DFT results

Task: estimate the PBE result for MgNiH2 (P4/mmm) ((001) biaxial strain, ε = +1%).
Answer: volume 8.9 Å³ per atom

Task: estimate the PBE result for Hg2AsBr (R-3m).
Answer: volume 26.6 Å³ per atom

Q: What does r2SCAN give for YScGaN3 (C2/m)?
A: The volume is 12.1 Å³ per atom.

Q: What does PBEsol give for pyrite-type CdSe2?
A: The volume is 24.1 Å³ per atom.

Measurements on Al (Fm-3m) at ambient pressure find a volume of 16.60 Å³/atom (diffraction).
Task: estimate the LDA result for dhcp Al (P63/mmc) (pressure: 1.5 GPa).
Answer: volume 15.7 Å³ per atom

Task: estimate the PBE result for Hf2ZrNbO8 (Pmm2) (uniaxial strain ∥ [100]: +1.5%).
Answer: volume 11.3 Å³ per atom

Measurements on SnSe2 (P-3m1) find a volume of 25.64 Å³/atom (diffraction).
Q: What does rev-vdW-DF2 give for 1T-SnSe2?
A: The volume is 26.3 Å³ per atom.

Q: What does r2SCAN give for Sn2ScTaO6 (Fm-3m)?
A: The volume is 13.4 Å³ per atom.

Task: estimate the PBE result for Ni5Te8 (P-3m1) ((11-20) biaxial strain, ε = +1.6%).
Answer: volume 22.3 Å³ per atom

Task: estimate the GFN1-xTB (tight binding) result for In2Ga3AlN6 (Cm).
Answer: volume 14.2 Å³ per atom

Task: estimate the PET-OMAD-S (machine-learned potential) result for In3Ga2AsN6 (P3m1).
Answer: volume 13.9 Å³ per atom

Q: What does SevenNet-0 (machine-learned potential) give for Hg2STe (R3m) (uniaxial strain ∥ [11-20]: -0.75%)?
A: The volume is 31.9 Å³ per atom.

Q: What does SevenNet-l3i5 (machine-learned potential) give for ScNiO3 (P4mm) (pressure: 4.5 GPa)?
A: The volume is 10.5 Å³ per atom.

Q: What does GFN1-xTB (tight binding) give for HfTi3O8 (P2) ((001) biaxial strain, ε = +2.25%)?
A: The volume is 9.9 Å³ per atom.

Q: What does r2SCAN give for Hf3TiNb2N6 (P-3m1)?
A: The volume is 11.0 Å³ per atom.

Q: What does r2SCAN+rVV10 give for GeSb4Se4 (P-3m1)?
A: The volume is 27.2 Å³ per atom.

Task: estimate the PBEsol result for Si4C (C2/m) (pressure: 6 GPa).
Answer: volume 15.3 Å³ per atom

Task: estimate the LDA result for MoCo2Al (Fm-3m).
Answer: volume 12.0 Å³ per atom

Task: estimate the PBEsol result for CrSnO4 (Cmmm).
Answer: volume 10.8 Å³ per atom

Task: estimate the LDA result for TiSn2S5Se (P3m1) (uniaxial strain ∥ [0001]: +1.5%).
Answer: volume 21.3 Å³ per atom

Task: estimate the SevenNet-0 (machine-learned potential) result for ScBi2AlO6 (R3).
Answer: volume 12.7 Å³ per atom

Q: What does r2SCAN give for PbSi3 (P2/m)?
A: The volume is 24.1 Å³ per atom.

Task: estimate the PET-OMat-S (machine-learned potential) result for Hf3Zr2C4N (Cm) (-1% biaxial strain in the (100) plane).
Answer: volume 12.4 Å³ per atom

Q: What does SevenNet-l3i5 (machine-learned potential) give for In2AlGaMg2O8 (Pm) (uniaxial strain ∥ [001]: +2%)?
A: The volume is 11.9 Å³ per atom.

Task: estimate the r2SCAN result for Si2GeSn (P-4m2) (+1% biaxial strain in the (110) plane).
Answer: volume 24.5 Å³ per atom

Task: estimate the r2SCAN+rVV10 result for AgIn (P-6m2) ((0001) biaxial strain, ε = +4.5%).
Answer: volume 21.2 Å³ per atom

Q: What does PBE give for RuCoGa2 (P4/mmm) (pressure: 6 GPa)?
A: The volume is 12.7 Å³ per atom.

Task: estimate the PBEsol result for In2GaN3 (Imm2).
Answer: volume 14.0 Å³ per atom

Q: What does PBE give for LiAuTa2O6 (R3)?
A: The volume is 11.9 Å³ per atom.

Q: What does PBEsol give for Cd3Zn3S5Se (P3m1)?
A: The volume is 22.5 Å³ per atom.

As measured, SiO2 (P3221) has a volume of 12.56 Å³/atom (diffraction).
Task: estimate the rigid-ion Morse (force field) result for SiO2 (Ima2) (remark: doubtful).
Answer: volume 19.0 Å³ per atom

Q: What does PBEsol give for Mg6S5Se (P3m1)?
A: The volume is 23.1 Å³ per atom.